When monoclinic PdPt3Ge4 (No. 6) is calculated with r²SCAN, the density of states within about 0.4 eV of the Fermi energy is 0.265 states/eV per atom, the highest zone-center phonon frequency of the computed cell is 249.8 cm⁻¹ and the enthalpy of mixing ΔH_mix from the Pnma end members PtGe and PdGe is -10.00 meV atom⁻¹.

We ran evGW0@r²SCAN on rhombohedral LiCdSeI (No. 160) (on the lattice of LiHgSeI) and found that its theoretical minimum direct band gap is 2.786 eV.

When zinc-blende BeS (F-43m) is calculated with LDA, the volume is 14 Å³/atom.

When rhombohedral AuRhS2 (No. 166) is calculated with PET-OMAD-S (machine-learned potential), the volume is 18 Å³/atom.

When cubic NbRhGe (No. 216) (+1.5% uniaxial strain along [110]) is calculated with PBEsol on HSE06 bands+SOC, the directionally averaged hole mobility at 300 K is 300.7 cm²/Vs, the μh along the stress axis at 300 K is 382.4 cm²/Vs and the 300 K mobility of holes averaged over directions perpendicular to the stress is 259.9 cm²/Vs.

When rhombohedral Na2SrSnCl6 (No. 146) is calculated with PBEsol+D3 (remark: doubtful: it relaxed to a cell whose proportions differ from the given one's by over 8%), the ΔHf is -2.0 eV/atom.

We ran PBEsol on matlockite-type BaFI (No. 129) (remark: without LO-TO splitting) and found that its maximum zone-center phonon frequency (no LO-TO splitting) is 245 cm⁻¹.

When HfZr2Se3Te3 (Cm) is calculated with BEEF-vdW, the theoretical Eg is 0.0 eV.

When monoclinic CdZn3TeSe3 (No. 6) is calculated with HISS, the lowest q = 0 optical phonon frequency ν_opt (minus sign if imaginary) is 49.73 cm⁻¹.

When hexagonal WC (-1.5% biaxial strain in the (11-20) plane) is calculated with PBEsol (remark: without LO-TO splitting), the maximum zone-center phonon frequency (no LO-TO splitting) is 650 cm⁻¹.

When monoclinic Ca2HfZrSb4 (No. 10) is calculated with PBEsol, the Debye temperature (elastic) is 245.3 K.

We ran HSE06 on orthorhombic Ti3O (No. 65) and found that its ΔHf is -1.5 eV/atom.

When tetragonal Au3Zn (No. 139) is calculated with HSE06 (remark: without LO-TO splitting), the maximum zone-center phonon frequency (no LO-TO splitting) is 142 cm⁻¹.

We ran PBEsol on monoclinic Sr5MgO6 (No. 12) (+2% biaxial strain in the (100) plane) and found that its theoretical Eg is 3.3 eV.

We ran PET-OMAD-S (machine-learned potential) on InGa2NAs2 (Imm2) (+1.12% shear strain between [100] and [001]) and found that its lowest q = 0 optical phonon frequency ν_opt (minus sign if imaginary) is 55.49 cm⁻¹.

We ran PBEsol on Zr3GeO8 (I-42m) (-2% biaxial strain in the (110) plane) and found that its total (electronic + ionic) dielectric constant is 25.

We ran PBEsol on orthorhombic HfTaPdSb3 (No. 24) and found that its density of states within about 0.4 eV of the Fermi energy is 0.578 states/eV per atom and its highest zone-center phonon frequency of the computed cell is 206.5 cm⁻¹.

When YScNb2O8 (P2) is calculated with HSE06+BSE, the ground-state direct-exciton binding energy is 0.805 eV, the first bright exciton energy EX is 4.569 eV and the n_BSE(589 nm) is 2.285.

We ran PBEsol on rhombohedral CdGaAsS (No. 160) (remark: without LO-TO splitting) and found that its maximum zone-center phonon frequency (no LO-TO splitting) is 312 cm⁻¹.

When orthorhombic RbNaLiH3 (No. 44) is calculated with r²SCAN, the total (electronic + ionic) dielectric constant is 31.

We ran MACE-MPA-0 (machine-learned potential) on orthorhombic Ag2HgSiTe4 (No. 31) and found that its bulk elastic modulus is 34 GPa.

We ran LDA on tetragonal TiIr4Al3 (No. 139) and found that its density of states within about 0.2 eV of the Fermi energy is 0.305 states/eV per atom.

We ran MACE-MPA-0 (machine-learned potential) on ZnTa2O6 (P42/mnm) (-3% uniaxial strain along [001]) and found that its volume is 12 Å³/atom. Measurements on unstrained ZnTa2O6 (Pbcn) find a volume of 11.32 Å³/atom (diffraction).

When tetragonal Ta4FeCo (No. 97) (+1.5% shear strain between [110] and [001]) is calculated with SevenNet-0 (machine-learned potential) (remark: without LO-TO splitting), the maximum zone-center phonon frequency (no LO-TO splitting) is 239 cm⁻¹.